Simulation summary

| Crystal | Symmetry | Theory | Remark | V/N [Å^3/atom] | lab value |
|---|---|---|---|---|---|
| perovskite potassium cobalt fluoride | - | HSE06+D3 | - | 13.3 | volume 13.49 Å³/atom (diffraction) |
| Ag2GeS3 | Cmc21 | OFR2 | - | 21.9 | volume 22.06 Å³/atom (diffraction) |
| Ba3Tb2P4S16 | Pbcn, #60 | LAK | - | 26.0 | volume 24.74 Å³/atom (293 K, diffraction) |
| A15 trimolybdenum silicide | - | RPBE | - | 15.0 | volume 14.58 Å³/atom (diffraction) |
| covellite copper monosulfide | P63/mmc, #194 | r2SCAN+D3 | - | 16.4 | volume 16.96 Å³/atom (295 K, diffraction) |
| hexagonal P4O10 | R3c | HSE06 hybrid DFT | - | 18.3 | volume 14.59 Å³/atom (diffraction) |
| bcc chromium | - | LAK | - | 13.8 | volume 11.99 Å³/atom (diffraction) |
| potassium disilicate | Cc, #9 | RPBE | it relaxed far from the starting structure | 16.9 | volume 15.15 Å³/atom (150 K, diffraction) |
| rutile chromium dioxide | P42/mnm, #136 | optB88-vdW | - | 9.6 | volume 9.50 Å³/atom (diffraction) |
| LiEuPSe4 | Ama2, #40 | PBE0 | - | 26.5 | - |
| TlGaTe2 | I4/mcm | BLYP | - | 36.8 | volume 30.48 Å³/atom (diffraction) |
| lithium trihydrogen selenite | Pc, #7 | revPBE | it relaxed far from the starting structure | 18.9 | volume 10.77 Å³/atom (diffraction) |
| Heusler Co2MnSi | - | BEEF-vdW | - | 11.2 | volume 11.09 Å³/atom (diffraction) |
| cubic Laves phase LaIr2 | - | vdW-DF2 | - | 21.2 | volume 18.92 Å³/atom (diffraction) |
| ZnCr2O4 | Fd-3m | PBE+D3 | - | 10.3 | volume 10.32 Å³/atom (298 K, diffraction) |
| α-cesium chloride | Pm-3m, #221 | r2SCAN meta-GGA | - | 35.5 | volume 35.04 Å³/atom (diffraction) |
| hexagonal lanthanum bromide | - | DFT (PBEsol) | - | 30.2 | volume 30.98 Å³/atom (diffraction) |
| 1T-TiSe2 | P-3m1 | RPBE | it relaxed far from the starting structure | 30.7 | volume 21.80 Å³/atom (diffraction) |
| B2 nitinol | Pm-3m, #221 | revTPSS | - | 13.2 | TiNi (P21/m): volume 13.69 Å³/atom (diffraction) |
| hexagonal Laves phase TaFe2 | - | DFT (PBEsol) | - | 12.3 | - |
| Cs2MgSn3Se8 | P212121, #19 | r2SCAN meta-GGA | - | 35.2 | volume 33.29 Å³/atom (293 K, diffraction) |
| EuBiW2O9 | Pnma, #62 | DFT (PBEsol) | - | 13.9 | volume 13.99 Å³/atom (293 K, diffraction) |
| cesium hexafluorohafnate | P-3m1, #164 | revPBE+D3 | - | 21.3 | volume 19.65 Å³/atom (diffraction) |
| Bi4Ge3O12 | I-43d | BLYP | - | 16.9 | volume 15.34 Å³/atom (diffraction) |
| rhombohedral trinickel disulfide | - | DFT-LDA | - | 12.5 | volume 13.50 Å³/atom (diffraction) |
| BaNd2ZnO5 | I4/mcm | r2SCAN+D3 | - | 14.6 | volume 14.72 Å³/atom (diffraction) |
| monoclinic gallium(III) sulfide | - | r2SCAN meta-GGA | - | 22.0 | volume 21.34 Å³/atom (294 K, diffraction) |
| rock-salt scandium nitride | - | revTPSS | - | 11.4 | volume 11.39 Å³/atom (diffraction) |
| C15 TaV2 | Fd-3m, #227 | B3LYP | - | 15.1 | volume 15.29 Å³/atom (diffraction) |
| Heusler Pd2ZrSn | - | revPBE+D3 | - | 17.3 | - |
| Li3Al2 | R-3m, #166 | MACE-MPA-0 (a learned potential that was trained on PBE), at its own relaxed structure and not DFT's | - | 15.9 | - |
| copper indium telluride | I-42d, #122 | PBE+D3 | - | 29.9 | volume 29.33 Å³/atom (diffraction) |